DFT results

Cu2O (Fd-3m) was studied in r²SCAN, where its volume equals 24.5 Å³/atom. Measurements on Cu2O (Pn-3m) find a volume of 12.96 Å³/atom (diffraction).